{"compound": "hexagonal GaBS2", "space_group": "P-6m2", "method": "GLLB-SC", "theoretical lowest direct band-gap energy E_dir [eV]": 3.554}
{"compound": "tetragonal Sr2GaTaO6", "space_group": "I4/m", "system": "uniaxially strained by -2% along [001]", "method": "GGA-PBEsol", "remark": "without LO-TO splitting", "ω_max(Γ) [cm-1]": 856}
{"compound": "wurtzite AlSb", "space_group": "P63mc", "experiment": "AlSb (cubic, F-43m): density 4.26 g/cm³ (298 K)", "method": "GGA-PBE", "unit cell dimension a [Å]": 4.394, "c-axis length [Å]": 7.233, "mass density [g/cm3]": 4.084, "mean nearest-neighbor separation [Å]": 2.695, "smallest first-neighbour distance of aluminum [Å]": 2.695, "largest Al–ligand distance in the first coordination shell [Å]": 2.706}
{"compound": "orthorhombic Mn2Fe5Co", "space_group": "Amm2", "method": "PET-OMat-S (machine-learned potential)", "bulk modulus B [GPa]": 164}
{"compound": "orthorhombic W2Ta", "space_group": "Fmmm", "method": "MS2", "density of states within about 0.2 eV of the Fermi energy [states/eV per atom]": 0.456, "average vF [10⁵ m/s]": 7.511}
{"compound": "rhombohedral PbHgF3", "space_group": "R3c", "method": "SevenNet-l3i5 (machine-learned potential)", "enthalpy of formation [eV per atom]": -1.78}
{"compound": "trigonal SrMg2CO", "space_group": "P3m1", "system": "-2.4% equibiaxial strain in (10-10), other strain components zero", "method": "SevenNet-0 (machine-learned potential)", "lowest zone-center optical phonon frequency (negative if imaginary) [cm-1]": 142.1}
{"compound": "Y2In3Al2N7", "space_group": "R3m", "method": "GGA-PBE", "remark": "doubtful: it includes the strain energy of another functional's geometry", "enthalpy of formation [eV per atom]": -0.56}
{"compound": "rhombohedral CoPt2Al", "space_group": "R3m", "method": "EAM (force field)", "volume [Å3/atom]": 14.3}
{"compound": "cubic LiRhGa2", "space_group": "Fm-3m", "method": "r²SCAN", "bulk modulus B [GPa]": 123}
{"compound": "willemite-II Si3N4", "experiment": "Si3N4 (amorphous): band gap 5.0 eV (approximate value)", "method": "PBE0", "theoretical band gap Eg [eV]": 6.28}
{"compound": "CuPt-ordered Ga0.5Al0.5As", "space_group": "R3m", "method": "GGA-PBE", "mass density [g/cm3]": 4.325, "mean nearest-neighbor separation [Å]": 2.484, "unit cell dimension a [Å]": 4.061, "c-axis length [Å]": 19.89, "average distance from the As site to its 4 nearest neighbors [Å]": 2.486}
{"compound": "monoclinic ordered Bi2Se1.5Te1.5", "space_group": "Pm", "system": "+1.5% equibiaxial strain in (001), other strain components zero", "method": "SevenNet-0+D3(BJ) (machine-learned potential)", "strain energy [meV atom⁻¹]": 4.486, "average of the two in-plane principal stresses (tension taken as positive) [GPa]": 0.836}
{"compound": "Y3TaO7", "space_group": "Cmcm", "experiment": "Y3TaO7 (C2221): volume 13.17 Å³/atom (diffraction)", "method": "GGA-PBEsol", "volume [Å3/atom]": 13.0}
{"compound": "Ga2SeS", "space_group": "P-6m2", "method": "PBE+D3(BJ)", "remark": "doubtful", "mass density [g/cm3]": 4.475, "c-axis length [Å]": 15.73}
{"compound": "W2Ta2S5Se3", "space_group": "P3m1", "method": "PBE+D3(BJ)", "mass density [g/cm3]": 8.217, "mean nearest-neighbor separation [Å]": 2.479, "unit cell dimension a [Å]": 3.275, "c-axis length [Å]": 24.52, "average distance from the Ta site to its 6 nearest neighbors [Å]": 2.462}